crystal	symmetry	system	functional	volume [Å^3/atom]	experiment
MgZrPtAg	F-43m	-	r²SCAN+SOC	17.9	-
CaIn2Ge2	C2/m	-	BEEF-vdW	26.4	-
Al2BP3	P3m1	-	DFT (PBEsol)	17.5	-
RuCuZn2	P4/mmm	-	vdW-DF3-opt1	12.8	-
Ge3Si5	P-4m2	+2.4% (110) biaxial strain	Tersoff (force field)	21.5	-
CuSnSeS2	C2/m	-	r²SCAN+rVV10	23.0	-
La7YSe12	C2	-	DFT (PBEsol)	33.2	-
wurtzite CdSe	P63mc	+0.5% biaxial strain in the (10-10) plane	PBEsol+D3(BJ)	27.5	unstrained CdSe (P63mc): volume 28.05 Å³/atom (diffraction)
In3Sn	Pm-3m	-	DFT (r2SCAN)	26.9	-
Cu5Sn	P2/m	-	hybrid DFT (HSE06)	13.6	-
Au2Ag8InSb	C2/m	at 5 GPa	hybrid DFT (HSE06)	17.7	-
NiB	I4_1/amd	-	DFT (r2SCAN)	7.9	NiB (Cmcm): volume 8.02 Å³/atom (diffraction)